{"formula": "triclinic C8H10ClN3O", "sg": "P-1, No. 2", "case": "P = 1 GPa", "xc": "BEEF-vdW", "atomic volume [A^3/atom]": 10, "experiment": "C8H10ClN3O (P-1) at ambient pressure: volume = 10.06 Å³/atom (150 K, diffraction)"}
{"formula": "C2N4O4Te3", "sg": "C2/c", "case": "-1.2% uniaxial strain along [010]", "xc": "r²SCAN+D3(BJ)", "atomic volume [A^3/atom]": 17}
{"formula": "orthorhombic TaGaPb4O8", "sg": "Cmmm, No. 65", "case": "P = 2 GPa", "xc": "MACE-MPA-0+D3(BJ) (machine-learned potential)", "atomic volume [A^3/atom]": 14}
{"formula": "AgCuZnGeTe4", "sg": "I-4", "xc": "PET-OMAD-S (machine-learned potential)", "atomic volume [A^3/atom]": 28}
{"formula": "cubic SrZrF6 (strontium hexafluorozirconate)", "sg": "Fm-3m, No. 225", "xc": "PET-OMat-S (machine-learned potential)", "atomic volume [A^3/atom]": 22}
{"formula": "monoclinic GaMnAg2Se4", "sg": "C2, No. 5", "xc": "SevenNet-0 (machine-learned potential)", "atomic volume [A^3/atom]": 26}
{"formula": "TaPtSe4", "sg": "P-3m1", "case": "P-3m1 order with 50% unlike pairs", "xc": "rev-vdW-DF2", "atomic volume [A^3/atom]": 22}
{"formula": "monoclinic SnCd4SiO8", "sg": "P2/m, No. 10", "xc": "LAK", "atomic volume [A^3/atom]": 12}
{"formula": "monoclinic Sc5SiSe4S", "sg": "C2/m, No. 12", "case": "(001) plane strained biaxially by -3%", "xc": "PBEsol", "atomic volume [A^3/atom]": 20}
{"formula": "C12H12F12", "sg": "P-1", "xc": "r²SCAN+rVV10", "atomic volume [A^3/atom]": 9, "experiment": "volume = 10.16 Å³/atom (293 K, diffraction)"}
{"formula": "orthorhombic YSCl", "sg": "Pmmn, No. 59", "xc": "rev-vdW-DF2", "atomic volume [A^3/atom]": 26}
{"formula": "monoclinic SnCd5S5Se", "sg": "Cm, No. 8", "xc": "PET-OMat-S+D3(BJ) (machine-learned potential)", "atomic volume [A^3/atom]": 26}
{"formula": "rhombohedral GaLuB2O6", "sg": "R-3, No. 148", "case": "(0001) plane strained biaxially by -1.5%", "xc": "r2SCAN", "atomic volume [A^3/atom]": 10}
{"formula": "monoclinic C5H13O3P", "sg": "P21/c, No. 14", "xc": "HSE06+D3", "atomic volume [A^3/atom]": 9, "experiment": "volume = 8.98 Å³/atom (100 K, diffraction)"}
{"formula": "trigonal W7Hf2", "sg": "P-3m1, No. 164", "case": "(0001) plane strained biaxially by -1%", "xc": "PBEsol", "atomic volume [A^3/atom]": 16}
{"formula": "cubic HgS (mercury(II) sulfide)", "sg": "Pm-3m, No. 221", "xc": "HSE06", "atomic volume [A^3/atom]": 20, "experiment": "HgS (F-43m): volume = 25.05 Å³/atom (diffraction)"}